First-principles data

GGA-PBE run on SrScGaO4 (I4mm, #107) finished: density ρ = 4.980 g/cc, average distance from each atom to its closest neighbor = 1.963 Å, cell length a = 3.798 Å, c-axis length = 12.31 Å, mean distance between the scandium site and the 9 closest atoms = 2.528 Å
GGA-PBEsol run on NbCo4Ni3Si4 (Pm) finished: density ρ = 7.608 g/cc, average distance from each atom to its closest neighbor = 2.316 Å, cell length a = 5.027 Å, b-axis lattice constant = 3.653 Å, c-axis length = 7.352 Å, angle β between the conventional lattice vectors a and c = 94.19 °
GGA-PBE run on Pt2GePb (Pmn21, #31) finished: density ρ = 14.29 g/cc, average distance from each atom to its closest neighbor = 2.656 Å, cell length a = 3.731 Å, b-axis lattice constant = 6.661 Å, c-axis length = 6.266 Å, mean distance between the lead site and the 6 closest atoms = 2.916 Å
GGA-PBEsol run on rutile PtO2 (P42/mnm, #136) finished: density ρ = 11.60 g/cc, cell length a = 4.511 Å, c-axis length = 3.196 Å, mean distance between the platinum site and the 6 closest atoms = 1.997 Å; vs expt.: a = 4.485, c = 3.13 Å (powder); PtO2 (phase not stated): density 10200 kg/m³, or 10.2 g/cm³ (298 K)
PBE+D3(BJ) run on SbTaP2I2 (P-6m2, #187) finished: density ρ = 6.446 g/cc, average distance from each atom to its closest neighbor = 2.776 Å, cell length a = 3.823 Å, c-axis length = 12.59 Å, mean distance between the phosphorus site and the 4 closest atoms = 2.450 Å
r²SCAN run on ZnIn2S4 (Fmm2, #42) finished: density ρ = 4.138 g/cc, average distance from each atom to its closest neighbor = 2.380 Å; vs expt.: ZnIn2S4 ((III)a layered polytype, R3m): density 4.42 g/cm³
rev-vdW-DF2 run on MnBr2 (P42/mnm, #136) (remark: not the ground state) finished: density ρ = 4.464 g/cc, average distance from each atom to its closest neighbor = 2.647 Å, cell length a = 6.380 Å, c-axis length = 3.925 Å, mean distance between the manganese site and the 4 closest atoms = 2.647 Å; vs expt.: MnBr2 (P-3m1): density 4.385 g/cm³ (298 K, specific gravity 25/4 C)
GGA-PBE run on rhombohedral AlF3 finished: density ρ = 3.004 g/cc, average distance from each atom to its closest neighbor = 1.823 Å, c-axis length = 12.61 Å, d_min(Al–any atom) = 1.823 Å; vs expt.: density 3.1 g/cm³ (trigonal), a = 4.92, c = 12.48 Å (D0_14)
GGA-PBEsol run on TaNbS5 (Pmm2, #25) finished: density ρ = 3.847 g/cc, average distance from each atom to its closest neighbor = 2.254 Å, cell length a = 4.566 Å, b-axis lattice constant = 14.53 Å, c-axis length = 5.650 Å, average distance from the S site to its first coordination shell = 2.476 Å
GGA-PBEsol run on L12 TiAl3 finished: density ρ = 3.475 g/cc, average distance from each atom to its closest neighbor = 2.792 Å, cell length a = 3.948 Å, d_min(Al–any atom) = 2.792 Å; vs expt.: a = 3.967 Å (metastable L1_2, AuCu3 type, made by mechanical alloying); TiAl3 (tetragonal, I4/mmm): density 3.37 g/cm³
PBE+D3(BJ) run on CuCl2 (Fm-3m) finished: density ρ = 3.947 g/cc, average distance from each atom to its closest neighbor = 2.638 Å, cell length a = 6.093 Å, d_min(Cu–any atom) = 2.638 Å; vs expt.: CuCl2 (tolbachite, C2/m): density 3.42 g/cm³ (X-ray)
GGA-PBEsol run on CuPS2 (Amm2) finished: density ρ = 4.276 g/cc, average distance from each atom to its closest neighbor = 2.349 Å, cell length a = 3.425 Å, b-axis lattice constant = 3.215 Å, c-axis length = 11.19 Å, mean distance between the phosphorus site and the 8 closest atoms = 2.613 Å
GGA-PBE run on Zn2PbAs (Pm, #6) finished: density ρ = 7.780 g/cc, average distance from each atom to its closest neighbor = 2.785 Å, cell length a = 3.765 Å, b-axis lattice constant = 3.850 Å, c-axis length = 6.080 Å, angle β between the conventional lattice vectors a and c = 91.02 °
r²SCAN run on Ga2B3N4As (Imm2, #44) finished: density ρ = 5.312 g/cc, average distance from each atom to its closest neighbor = 1.788 Å, cell length a = 2.961 Å, b-axis lattice constant = 2.969 Å, c-axis length = 21.54 Å, average distance from the B site to its first coordination shell = 1.700 Å
GGA-PBE run on AgSi3 (P-6m2, #187) finished: density ρ = 5.071 g/cc, average distance from each atom to its closest neighbor = 2.761 Å, cell length a = 2.761 Å, c-axis length = 9.527 Å, mean distance between the silver site and the 12 closest atoms = 2.858 Å
GGA-PBEsol run on Cd2STe (Cm) finished: density ρ = 6.623 g/cc, average distance from each atom to its closest neighbor = 2.694 Å, cell length a = 7.348 Å, b-axis lattice constant = 3.921 Å, c-axis length = 7.280 Å, angle β between the conventional lattice vectors a and c = 113.2 °
GGA-PBE run on B20 NiSi, +1.5% strain applied along the [110] axis finished: density ρ = 6.225 g/cc, average distance from each atom to its closest neighbor = 2.369 Å, shortest Si nearest-neighbour distance = 2.359 Å, distance from Si to its farthest first-shell neighbor = 2.467 Å, avg. transverse strain εT = -0.551 %; vs expt.: unstrained NiSi (Pnma): density 5.93 g/cm³
GGA-PBE run on In2AlNAs2 (Imm2, #44) finished: density ρ = 5.321 g/cc, average distance from each atom to its closest neighbor = 2.352 Å, cell length a = 3.849 Å, b-axis lattice constant = 4.093 Å, c-axis length = 16.66 Å, mean distance between the nitrogen site and the 4 closest atoms = 2.191 Å
r²SCAN run on ordered Hf0.5Ti1.5AlC (P3m1, #156) finished: density ρ = 5.703 g/cc, average distance from each atom to its closest neighbor = 2.325 Å, cell length a = 3.115 Å, c-axis length = 13.86 Å, mean distance between the titanium site and the 3 closest atoms = 2.122 Å
r²SCAN run on AgIn (Pm-3m, #221) finished: density ρ = 8.923 g/cc, average distance from each atom to its closest neighbor = 2.997 Å, cell length a = 3.461 Å, d_min(Ag–any atom) = 2.997 Å
GGA-PBEsol run on Pb2NbSnO6 (I4mm) finished: density ρ = 8.044 g/cc, average distance from each atom to its closest neighbor = 2.071 Å, cell length a = 5.590 Å, c-axis length = 9.540 Å, mean distance between the niobium site and the 6 closest atoms = 2.030 Å
GGA-PBEsol run on Cu2F3 (R-3c, #167) finished: density ρ = 5.327 g/cc, average distance from each atom to its closest neighbor = 2.061 Å, cell length a = 5.241 Å, c-axis length = 14.47 Å, mean distance between the copper site and the 6 closest atoms = 2.113 Å
GGA-PBEsol run on Mg2CdCaS4 (Cm, #8) finished: density ρ = 2.745 g/cc, average distance from each atom to its closest neighbor = 2.483 Å, cell length a = 15.16 Å, b-axis lattice constant = 4.151 Å, c-axis length = 7.151 Å, angle β between the conventional lattice vectors a and c = 117.7 °
GGA-PBEsol run on Cs2TlInF6 (Fm-3m) finished: density ρ = 5.580 g/cc, average distance from each atom to its closest neighbor = 2.388 Å, cell length a = 9.405 Å, mean distance between the thallium site and the 6 closest atoms = 2.619 Å